Simulation summary

BLYP gives tetragonal RbCdCl2Br [P4/mmm] (at the lattice parameters of CsCdCl2Br) an elastic stiffness constant C33 of 37.95 GPa, an elastic stiffness constant C44 of 6.61 GPa, a VRH Poisson's ratio of 0.306, a speed of sound (longitudinal, polycrystalline) of 3.098 km/s, a transverse wave speed cT in a polycrystalline solid of 1.639 km/s and a Debye temperature from elastic wave velocities of 168.1 K.

HSE06 predicts that HfNiC2 [P4/nmm] has an elastic stiffness constant C33 of 562.6 GPa, an elastic stiffness constant C44 of 70.75 GPa, a VRH Poisson's ratio of 0.296, a speed of sound (longitudinal, polycrystalline) of 6.128 km/s, a transverse wave speed cT in a polycrystalline solid of 3.298 km/s and a Debye temperature from elastic wave velocities of 509.0 K.

PBEsol predicts that hexagonal RbCuSe [P63/mmc] has an elastic stiffness constant C33 of 52.07 GPa, an elastic stiffness constant C44 of 16.80 GPa, a VRH Poisson's ratio of 0.250, a speed of sound (longitudinal, polycrystalline) of 3.764 km/s, a transverse wave speed cT in a polycrystalline solid of 2.172 km/s and a Debye temperature from elastic wave velocities of 244.2 K.

rev-vdW-DF2 gives AlInSi2Te6 [P312] an elastic stiffness constant C33 of 29.64 GPa, an elastic stiffness constant C44 of 8.43 GPa and a VRH Poisson's ratio of 0.256.

rev-vdW-DF2 predicts that α-selenium dioxide has an elastic stiffness constant C33 of 127.5 GPa, an elastic stiffness constant C44 of 2.05 GPa and a VRH Poisson's ratio of 0.356.

PBEsol gives GaAl3P3Bi [R3m] an elastic stiffness constant C33 of 129.6 GPa, an elastic stiffness constant C44 of 32.56 GPa, a VRH Poisson's ratio of 0.277, a speed of sound (longitudinal, polycrystalline) of 5.412 km/s, a transverse wave speed cT in a polycrystalline solid of 3.006 km/s and a Debye temperature from elastic wave velocities of 351.5 K.

When CO2 (Pa-3) is measured, the Poisson's ratio is 0.26 (80 K). r²SCAN+D3(BJ) predicts that tetragonal carbon dioxide (CO2) [P42/mnm] has an elastic stiffness constant C33 of 14.76 GPa, an elastic stiffness constant C44 of 8.46 GPa and a VRH Poisson's ratio of 0.284.

r²SCAN gives TlSe-type thallium indium disulfide an elastic stiffness constant C33 of 100.2 GPa, an elastic stiffness constant C44 of 9.63 GPa, a VRH Poisson's ratio of 0.302, a speed of sound (longitudinal, polycrystalline) of 2.882 km/s, a transverse wave speed cT in a polycrystalline solid of 1.534 km/s and a Debye temperature from elastic wave velocities of 172.0 K.

PBEsol gives tetragonal Ti5Rh4Pt [P4/mmm] an elastic stiffness constant C33 of 279.7 GPa, an elastic stiffness constant C44 of 60.38 GPa, a VRH Poisson's ratio of 0.380, a speed of sound (longitudinal, polycrystalline) of 5.393 km/s, a transverse wave speed cT in a polycrystalline solid of 2.369 km/s and a Debye temperature from elastic wave velocities of 326.1 K.

r²SCAN gives RbBe4As3 [P4/mmm] an elastic stiffness constant C33 of 77.06 GPa, an elastic stiffness constant C44 of 28.90 GPa, a VRH Poisson's ratio of 0.212, a speed of sound (longitudinal, polycrystalline) of 4.939 km/s, a transverse wave speed cT in a polycrystalline solid of 2.987 km/s and a Debye temperature from elastic wave velocities of 374.4 K.

r²SCAN predicts that rhombohedral Sc2InSbO6 [R3] (at the lattice parameters of Sc2BiSbO6) has an elastic stiffness constant C33 of 79.16 GPa, an elastic stiffness constant C44 of 26.96 GPa, a VRH Poisson's ratio of 0.139, a speed of sound (longitudinal, polycrystalline) of 4.293 km/s, a transverse wave speed cT in a polycrystalline solid of 2.779 km/s and a Debye temperature from elastic wave velocities of 372.2 K.

r²SCAN predicts that tetragonal PtCo3Al4 [P4/mmm] has an elastic stiffness constant C33 of 287.8 GPa, an elastic stiffness constant C44 of 129.7 GPa, a VRH Poisson's ratio of 0.253, a speed of sound (longitudinal, polycrystalline) of 6.600 km/s, a transverse wave speed cT in a polycrystalline solid of 3.793 km/s and a Debye temperature from elastic wave velocities of 547.4 K.

In experiments on Ga2O3 (C2/m), the Debye temperature is 738 K. In experiments on Ga2O3 (β, C2/m), the Poisson's ratio is 0.295 (Voigt average from measured single-crystal stiffnesses). BEEF-vdW predicts that Ga2O3 [P63/mmc] has an elastic stiffness constant C33 of 295.1 GPa, an elastic stiffness constant C44 of 89.25 GPa, a VRH Poisson's ratio of 0.346, a speed of sound (longitudinal, polycrystalline) of 6.681 km/s, a transverse wave speed cT in a polycrystalline solid of 3.245 km/s and a Debye temperature from elastic wave velocities of 492.1 K.

HSE06 predicts that NbTiN [P4/nmm] has an elastic stiffness constant C33 of 300.1 GPa, an elastic stiffness constant C44 of 74.58 GPa, a VRH Poisson's ratio of 0.300, a speed of sound (longitudinal, polycrystalline) of 7.393 km/s, a transverse wave speed cT in a polycrystalline solid of 3.954 km/s and a Debye temperature from elastic wave velocities of 562.1 K.

LDA gives hexagonal lead(II) oxide (PbO) [P63mc] an elastic stiffness constant C33 of 36.37 GPa, an elastic stiffness constant C44 of 10.34 GPa and a VRH Poisson's ratio of 0.412.

HSE06 gives trigonal Sc6C [P-31m] an elastic stiffness constant C33 of 146.5 GPa, an elastic stiffness constant C44 of 16.69 GPa, a VRH Poisson's ratio of 0.290, a speed of sound (longitudinal, polycrystalline) of 5.780 km/s, a transverse wave speed cT in a polycrystalline solid of 3.143 km/s and a Debye temperature from elastic wave velocities of 370.4 K.